Simulation summary

fluorite CaF2 / DFT-r2SCAN (remark: without LO-TO splitting) / highest optical phonon frequency at Γ: 328 cm⁻¹; vs measured: highest zone-centre phonon 320 cm⁻¹ (fluorite, Raman spectroscopy)
InGaPSb [P3m1], -1.2% biaxial strain parallel to (0001) / DFT (LDA) (remark: without LO-TO splitting) / highest optical phonon frequency at Γ: 343 cm⁻¹
VMo2CrN4 [P-6m2] / MACE-MPA-0 (machine-learned potential) (remark: without LO-TO splitting) / highest optical phonon frequency at Γ: 562 cm⁻¹
YInZr2N4 [Cmmm] / PET-OMat-S (machine-learned potential) (remark: without LO-TO splitting) / highest optical phonon frequency at Γ: 549 cm⁻¹